Computed values

Nb2MoO8 in Cm; MACE-MPA-0 (machine-learned potential); average volume per atom 14.7 Å^3/atom
Ba2MnCo3Sb4 in C222; PET-OMat-S (machine-learned potential); B0 40 GPa
Nb2TiSrO8 in C2/m; PBEsol; average volume per atom 15.6 Å^3/atom
SnBe2GeAs4 in I-4, (001)-plane biaxial strain: +1%; mBEEF; computed bandgap 1.09 eV
YLu3Ag2O4 in Amm2; r2SCAN; formation energy -2.63 eV/atom
GaTlSSe in R3m; HSE06+D3(BJ); computed minimum direct energy gap 0.768 eV
MgCd4ZnTe6 in P3m1; PBEsol; elastic modulus C13 27.60 GPa; elastic modulus C33 73.18 GPa; elastic modulus C44 11.68 GPa; νH 0.346; polycrystalline longitudinal elastic wave velocity vl 3.306 km s⁻¹; S-wave velocity of the polycrystalline material 1.602 km s⁻¹
AlGaAs2 in P2_1/m; PET-OMAD-S (machine-learned potential); elastic-constant Debye temperature TD 303.6 K
Si6GeCSn4 in C2, -1.2% biaxial strain in the (001) plane; PET-MAD-S 1.6 (machine-learned potential); lowest q = 0 optical phonon frequency ν_opt (minus sign if imaginary) 79.88 cm^-1
Mg5STe4 in Imm2; PBEsol; S-wave velocity of the polycrystalline material 1.882 km s⁻¹; elastic-constant Debye temperature TD 201.0 K
Ta2CaO6 in C2/m; MACE-MPA-0 (machine-learned potential); average volume per atom 14.2 Å^3/atom [measured: Ta2CaO6 (Pnma): volume 12.41 Å³/atom (diffraction)]
Ag4CuSi in P4/mmm; PBEsol; average DOS within approximately ±0.2 eV of the Fermi level 0.373 states/eV per atom; GH 13.30 GPa; VRH-averaged elastic modulus E 38.20 GPa; elastic modulus C11 132.5 GPa; elastic modulus C12 79.59 GPa; elastic modulus C13 86.04 GPa
Pb5S2Se2Te in R3m, uniaxially strained by +2% along [0001]; HSE06; average strain perpendicular to the loading direction -0.534 %
Ca6SeS5 in P-62m; PBEsol; formation energy -2.10 eV/atom
HfMoTi2N4 in Pmm2; r²SCAN+D3(BJ)+SOC; average volume per atom 10.0 Å^3/atom
Cd5Se4Te in R3m; PBEsol; B0 49 GPa
TiCs2Br4Cl2 in I4/mmm; PET-OMat-S (machine-learned potential); elastic modulus C44 4.97 GPa; νH 0.287; polycrystalline longitudinal elastic wave velocity vl 1.973 km s⁻¹; S-wave velocity of the polycrystalline material 1.078 km s⁻¹; elastic-constant Debye temperature TD 108.1 K
BSiSbN4 in R3; HSE06+BSE; Eb^exc of the direct-exciton ground state 0.867 eV; optical gap (lowest bright exciton) 3.407 eV; refractive index n at 589 nm with electron-hole interaction 2.094
FeCaOS in P2_1, +2.4% biaxial strain parallel to (100), zero out-of-plane strain; PBEsol; highest phonon frequency at q = 0 for the cell used in the calculation 549.4 cm^-1; largest atomic spin magnetic moment 2.842 Bohr magnetons; strain energy per atom 10.00 meV per atom; mean in-plane stress (negative in compression) 3.822 GPa
SnBaK2I6 in R3, uniaxially strained by +0.8% along [11-20]; HSE06; average volume per atom 49.7 Å^3/atom
MoFr2OI5 in I4mm, -4.5% [110] uniaxial strain, lateral dimensions fixed; PBEsol (remark: not the ground state); computed bandgap 0.19 eV
CuLa2O4 in Cmce; r2SCAN (remark: without LO-TO splitting); ω_max(Γ) 659 cm^-1 [measured: highest zone-centre phonon 684 cm⁻¹ (10 K, infrared reflectance with Kramers-Kronig analysis)]
PdNbSi in P6_3/mmc; mBEEF; formation energy -0.50 eV/atom
β-KrF2 in P42/mnm; r²SCAN+rVV10; computed bandgap 3.27 eV